Crystal	Symmetry	System	Theory	Remark	Result	experiment
Pt2Se3S	-	isolated sheet	r²SCAN	-	conduction band minimum below the vacuum level 4.41 eV	-
TiSe2 (titanium diselenide)	-	isolated sheet, -1.5% biaxial strain in its plane	vdW-DF-cx	-	electron work function 5.46 eV	-
ScAl3O6	#8	+3.6% biaxial strain in the (100) plane	GGA-PBEsol	-	calculated E_g^dir 4.216 eV	-
GeSb2Te4 (GST124)	-	isolated sheet	GGA-PBEsol	-	conduction band minimum below the vacuum level 4.14 eV	-
B2NP	Amm2	-	PET-OMat-S+D3(BJ) (machine-learned potential)	-	cell volume per atom 12.1 A^3/atom	-
Ba2OsAlO6	#225	-	GGA-PBEsol	not the ground state	electronic DOS in a window of about ±0.2 eV centered on the Fermi energy 0.294 states/eV per atom; degree of spin polarisation around E_F 17.17 %; arithmetic mean of the Voigt and Reuss shear moduli 98.09 GPa; isotropic Young's modulus in the Voigt–Reuss–Hill (VRH) scheme 247.6 GPa; C11 267.8 GPa; C12 126.0 GPa	-
6H-SiC	P63mc	started as P63mc (form 2)	GGA-PBEsol	-	cell volume per atom 10.4 A^3/atom	volume = 10.36 Å³/atom (6-layer polytype, diffraction)
RuCoPt2Si8	P4mm	-	GGA-PBEsol	-	formation energy -0.50 eV per atom	-
perovskite magnesium metagermanate	#62	+3% uniaxial strain along [001], other dimensions held	MACE-MPA-0 (machine-learned potential)	-	elastic strain energy 8.520 meV per atom; uniaxial stress (+ tensile, − compressive) 9.216 GPa	-
Mg2ZnSSe2	#119	-	GGA-PBE	-	lowest optical-branch frequency at the BZ center (negative for an imaginary mode) 68.98 1/cm	-
HfTiW4	#216	-	GGA-PBE	-	electronic DOS in a window of about ±0.2 eV centered on the Fermi energy 0.429 states/eV per atom	-
ZrO2 (zirconia)	#137	-3.6% biaxial strain in the (110) plane	MACE-MPA-0 (machine-learned potential)	-	elastic strain energy 41.68 meV per atom; direction-averaged in-plane stress σ_ip (positive for tension) -17.11 GPa	-
Mo3ReS6Se2	#8	-	PBE+D3(BJ)	-	lattice parameter along the a axis 25.06 Å; lattice parameter b 3.159 Å; c-axis lattice parameter 5.511 Å; ρ 6.425 g cm⁻³; average nearest-neighbor distance ⟨d_NN⟩ 2.413 Å; lattice angle β of the conventional cell 102.4 °	-
GaSn	Imm2	+2% biaxial strain in the (001) plane	GGA-PBE	-	lattice parameter along the a axis 5.587 Å; lattice parameter b 17.01 Å; c-axis lattice parameter 3.076 Å; ρ 6.421 g cm⁻³; average nearest-neighbor distance ⟨d_NN⟩ 2.877 Å; shortest bond length from Ga to its first coordination sphere 2.784 Å	-
Ta2N (ditantalum nitride)	#162	-	GGA-PBEsol	-	electronic DOS in a window of about ±0.2 eV centered on the Fermi energy 0.348 states/eV per atom	-
Ba3Ti2SnO9	#38	-	rigid-ion Morse (force field)	doubtful	cell volume per atom 13.2 A^3/atom	-
Ag4FCl3	#123	+1% biaxial strain in the (110) plane, other dimensions held	SevenNet-0 (machine-learned potential)	-	elastic strain energy 0.868 meV per atom; direction-averaged in-plane stress σ_ip (positive for tension) 0.639 GPa	-
Co3Sn2S2	R-3m	-	GGA-PBEsol	-	cell volume per atom 15.0 A^3/atom	volume = 15.54 Å³/atom (diffraction)
CuIn2Al3O8	#8	-	LDA	-	cell volume per atom 10.8 A^3/atom	-
Ge2N2O	#44	-	SevenNet-l3i5 (machine-learned potential)	-	formation energy -0.55 eV per atom	-
Bi3SbPO4Cl	#8	+2.4% biaxial strain in the (001) plane	GGA-PBE	-	longest Bi–neighbour distance in the first coordination sphere 2.370 Å; (001) out-of-plane strain -1.513 %	-
WSSe	#160	-	GFN1-xTB (tight binding)	doubtful: it relaxed to a cell whose proportions differ from the given one's by over 8%	cell volume per atom 17.7 A^3/atom	-
Sn3Ge2Si	#8	-	r²SCAN	-	cell volume per atom 28.1 A^3/atom	-
LiAuSn2	#164	-	LDA	-	calculated band gap 0.00 eV	-